Calculated properties

Q: What does PBEsol give for TiSi3C4 (space group Pmm2) (+0.5% biaxial strain in the (001) plane)?
A: The strain energy is 0.554 meV per atom and the average in-plane stress (tensile positive) is 1.611 GPa.

Task: estimate the r2SCAN result for Hf2ZrN (space group Cmmm, #65) (+2.4% axial strain along [010] at fixed cross-section).
Answer: mean density of states in a window of roughly ±0.2 eV centred on E_F 0.442 states/eV per atom, mean magnitude of the group velocity on the Fermi surface 4.039 10⁵ m/s, strain energy 8.186 meV per atom and uniaxial tensile stress (negative in compression) 5.972 GPa

Q: What does PBEsol+D3(BJ) give for In4Al2NAs5 (space group Pm, #6) (remark: doubtful: it includes the strain energy of another functional's geometry)?
A: The heat of formation is -0.11 eV per atom.

Q: What does PBEsol give for wurtzite InSb (+0.75% strain applied along the [0001] axis) (remark: without LO-TO splitting)?
A: The maximum zone-center phonon frequency (no LO-TO splitting) is 174 cm-1.
In experiments on unstrained InSb (F-43m), the highest zone-centre phonon is 179.5 cm⁻¹ (300 K, THz-TDS and far-FTIR reflectivity).

Task: estimate the rMS-RPBEl result for PdNi2In (space group P4/mmm, #123).
Answer: mean density of states in a window of roughly ±0.2 eV centred on E_F 0.690 states/eV per atom, mean magnitude of the group velocity on the Fermi surface 3.090 10⁵ m/s, spin polarisation in the vicinity of the Fermi level -63.97 % and maximum atom-resolved spin moment 0.451 Bohr magnetons

Task: estimate the PET-MAD-S 1.6+D3(BJ) (machine-learned potential) result for Zn2GeSeS3 (space group Cm, #8).
Answer: mean atomic volume 21.6 Å3/atom

Q: What does SCAN give for LiRbKAs (space group F-43m)?
A: The mean atomic volume is 32.3 Å3/atom.

Q: What does SevenNet-l3i5 (machine-learned potential) give for YHfIr2 (space group P4/mmm, #123)?
A: The mean atomic volume is 19.2 Å3/atom.

Q: What does vdW-DF3-opt2 give for Zr8As3P (space group I4mm, #107) (remark: doubtful: it includes the strain energy of another functional's geometry)?
A: The heat of formation is -0.95 eV per atom.

Q: What does PBEsol give for InAl4P2As3 (space group R3m, #160)?
A: The transverse acoustic velocity v_T in polycrystalline form is 3.219 km/s and the elastic Debye temperature θ_D is 376.4 K.

Task: estimate the HSE06 result for AlAs (space group P4_2/mnm, #136) (-1.2% strain applied along the [110] axis).
Answer: calculated minimum direct band gap 2.171 eV
Experimentally, unstrained AlAs (F-43m) has a smallest direct gap of 3.13 eV (Gamma-Gamma).

Q: What does WC give for Zr2Ru3PdSi3 (space group Amm2, #38) (remark: doubtful: it includes the strain energy of another functional's geometry)?
A: The heat of formation is -0.80 eV per atom.